DFT results

We ran r2SCAN on MnBe5Te6 (manganese beryllium telluride) (#8) and found that its longitudinal speed of sound in a polycrystal is 4.468 km/s, its transverse speed of sound in a polycrystal is 2.578 km/s and its elastic Debye temperature is 295.2 K.

We ran PBEsol on Al2AgCuS2Te2 (#1) and found that its longitudinal speed of sound in a polycrystal is 4.491 km/s, its transverse speed of sound in a polycrystal is 2.233 km/s and its elastic Debye temperature is 260.7 K.

When In6Ga2PtO8 (indium gallium platinum oxide) (#225) is calculated with HISS+SOC, the longitudinal speed of sound in a polycrystal is 5.655 km/s, the transverse speed of sound in a polycrystal is 2.941 km/s and the elastic Debye temperature is 401.9 K.

When Ga2AlIn3N6 (gallium aluminum indium nitride) (#1) is calculated with MACE-MPA-0+D3(BJ) (machine-learned potential), the longitudinal speed of sound in a polycrystal is 5.934 km/s, the transverse speed of sound in a polycrystal is 3.175 km/s and the elastic Debye temperature is 447.2 K.

We ran r2SCAN on Fe2Cs2I5Br (#8) and found that its longitudinal speed of sound in a polycrystal is 1.835 km/s, its transverse speed of sound in a polycrystal is 0.992 km/s and its elastic Debye temperature is 93.97 K.

When tungsten(VI) sulfide (WS3) (#221) is calculated with PBEsol, the longitudinal speed of sound in a polycrystal is 5.872 km/s, the transverse speed of sound in a polycrystal is 3.049 km/s and the elastic Debye temperature is 347.6 K.

When TlHg2CsTe2Se2 (#5) is calculated with PBEsol, the longitudinal speed of sound in a polycrystal is 1.821 km/s, the transverse speed of sound in a polycrystal is 0.971 km/s and the elastic Debye temperature is 97.04 K.

When Cs2KInF4 (Cm) is calculated with PBEsol, the longitudinal speed of sound in a polycrystal is 2.520 km/s, the transverse speed of sound in a polycrystal is 1.226 km/s and the elastic Debye temperature is 141.6 K.

We ran PET-MAD-S 1.6 (machine-learned potential) on the Ru-Pt-Zn-Al compound RuPtZnAl (#216) and found that its longitudinal speed of sound in a polycrystal is 5.276 km/s, its transverse speed of sound in a polycrystal is 2.948 km/s and its elastic Debye temperature is 409.7 K.

When GdCoSi3 (Fmm2) is calculated with PBEsol, the longitudinal speed of sound in a polycrystal is 6.038 km/s, the transverse speed of sound in a polycrystal is 3.477 km/s and the elastic Debye temperature is 462.4 K.

As measured, Mo (Im-3m) has a longitudinal speed of sound of 6.25 km/s (polycrystal, 295 K), a transverse speed of sound of 3.4 km/s (293 K) and a Debye temperature of 460 K (calorimetric, natural isotopic composition). We ran SevenNet-0 (machine-learned potential) on Mo (Im-3m) and found that its longitudinal speed of sound in a polycrystal is 5.219 km/s, its transverse speed of sound in a polycrystal is 1.262 km/s and its elastic Debye temperature is 170.7 K.

We ran HISS on Ti4NiPt3Ge4 (titanium nickel platinum germanide) (#215) and found that its longitudinal speed of sound in a polycrystal is 5.541 km/s, its transverse speed of sound in a polycrystal is 2.942 km/s and its elastic Debye temperature is 384.3 K.

When Lu3Sc3Al2N (lutetium scandium aluminum nitride) (#42) is calculated with PBEsol, the longitudinal speed of sound in a polycrystal is 4.766 km/s, the transverse speed of sound in a polycrystal is 2.863 km/s and the elastic Debye temperature is 346.4 K.

We ran PBEsol on the Mn-Cu-In compound MnCuIn2 (#123) and found that its longitudinal speed of sound in a polycrystal is 4.079 km/s, its transverse speed of sound in a polycrystal is 2.059 km/s and its elastic Debye temperature is 270.3 K.

When the Ta-Mo-Fe compound Ta2MoFe (#225) is calculated with EAM (force field), the longitudinal speed of sound in a polycrystal is 4.354 km/s, the transverse speed of sound in a polycrystal is 2.058 km/s and the elastic Debye temperature is 276.9 K.

We ran MACE-MPA-0 (machine-learned potential) on samarium(III) nitride (SmN) (#225) and found that its longitudinal speed of sound in a polycrystal is 5.892 km/s, its transverse speed of sound in a polycrystal is 3.534 km/s and its elastic Debye temperature is 459.0 K.

We ran PBEsol on LiAg5I6 (lithium silver iodide) (#157) and found that its longitudinal speed of sound in a polycrystal is 2.576 km/s, its transverse speed of sound in a polycrystal is 1.033 km/s and its elastic Debye temperature is 108.4 K.

When Ti3TaNb2GeSi2 (Amm2) is calculated with HSE06, the longitudinal speed of sound in a polycrystal is 6.508 km/s, the transverse speed of sound in a polycrystal is 3.616 km/s and the elastic Debye temperature is 477.5 K.

When Al4Ga6As3NP6 (#5) is calculated with PET-OMAD-S (machine-learned potential), the longitudinal speed of sound in a polycrystal is 5.893 km/s, the transverse speed of sound in a polycrystal is 3.309 km/s and the elastic Debye temperature is 405.7 K.

We ran PBEsol on RuFeIr3 (C2/m) and found that its longitudinal speed of sound in a polycrystal is 5.402 km/s, its transverse speed of sound in a polycrystal is 3.007 km/s and its elastic Debye temperature is 420.5 K.

When TiMoW4PtAl (Pm) is calculated with PBEsol, the longitudinal speed of sound in a polycrystal is 5.251 km/s, the transverse speed of sound in a polycrystal is 2.745 km/s and the elastic Debye temperature is 368.3 K.

When Ta4RuRh3Ga2Al2 (Imm2) is calculated with PBEsol (remark: doubtful: it relaxed to a cell whose proportions differ from the given one's by over 8%), the longitudinal speed of sound in a polycrystal is 5.022 km/s, the transverse speed of sound in a polycrystal is 2.399 km/s and the elastic Debye temperature is 326.4 K.

When B4AlSb2PAs2 (#44) is calculated with PET-MAD-S 1.6 (machine-learned potential), the longitudinal speed of sound in a polycrystal is 6.577 km/s, the transverse speed of sound in a polycrystal is 4.038 km/s and the elastic Debye temperature is 519.4 K.

We ran MACE-MPA-0 (machine-learned potential) on Sr4O3 (strontium oxide) (#215) and found that its longitudinal speed of sound in a polycrystal is 3.762 km/s, its transverse speed of sound in a polycrystal is 2.090 km/s and its elastic Debye temperature is 228.6 K.

We ran MACE-MPA-0 (machine-learned potential) on SrCaSi (strontium calcium silicide) (#216) and found that its longitudinal speed of sound in a polycrystal is 4.899 km/s, its transverse speed of sound in a polycrystal is 2.913 km/s and its elastic Debye temperature is 300.9 K.

We ran PBEsol on Cs2AgPbBrCl5 (I4) and found that its longitudinal speed of sound in a polycrystal is 3.179 km/s, its transverse speed of sound in a polycrystal is 1.573 km/s and its elastic Debye temperature is 168.2 K.

When ScN (Fm-3m) is measured, the Debye temperature is 721 K. When zinc blende scandium(III) nitride is calculated with r2SCAN, the longitudinal speed of sound in a polycrystal is 7.946 km/s, the transverse speed of sound in a polycrystal is 3.769 km/s and the elastic Debye temperature is 518.2 K.

When TiRu2Si (titanium ruthenium silicide) (#225) is calculated with SevenNet-l3i5 (machine-learned potential), the longitudinal speed of sound in a polycrystal is 6.304 km/s, the transverse speed of sound in a polycrystal is 2.537 km/s and the elastic Debye temperature is 359.0 K.

We ran HSE06 on YScIr6B (F-43m) and found that its longitudinal speed of sound in a polycrystal is 5.289 km/s, its transverse speed of sound in a polycrystal is 2.995 km/s and its elastic Debye temperature is 405.5 K.

In experiments on InSe (hexagonal), the Debye temperature is 190 K. When NaCl-type indium(II) selenide is calculated with MACE-MPA-0 (machine-learned potential), the longitudinal speed of sound in a polycrystal is 3.038 km/s, the transverse speed of sound in a polycrystal is 1.633 km/s and the elastic Debye temperature is 182.1 K.

We ran PBEsol on Ba3La3As2PSe3 (Cm) and found that its longitudinal speed of sound in a polycrystal is 4.142 km/s, its transverse speed of sound in a polycrystal is 2.368 km/s and its elastic Debye temperature is 248.3 K.

When Al2SiGeO6 (#157) is calculated with PBEsol, the longitudinal speed of sound in a polycrystal is 8.220 km/s, the transverse speed of sound in a polycrystal is 4.632 km/s and the elastic Debye temperature is 684.0 K.